Computed values

| crystal | symmetry | case | functional | remark | result | measured |
|---|---|---|---|---|---|---|
| TeSe | C2 | (100) surface, 5.6 Å film | DFT (PBE) | - | electron affinity χ 5.4 eV | - |
| lautite (CuAsS) | Pnma | - | PET-OMat-S (machine-learned potential) | - | volume per atom 20 Å³/atom | volume = 19.37 Å³/atom (diffraction) |
| LaYC2I2 | Cm | - | WC | doubtful: it includes the strain energy of another functional's geometry | formation energy per atom -1.1 eV per atom | - |
| NiCuAl | P3m1 | neutral N interstitial, 27-atom cell, from the pure elements | vdW-DF-C09 | doubtful: it includes the strain energy of another functional's geometry | defect formation energy 0.1 eV | - |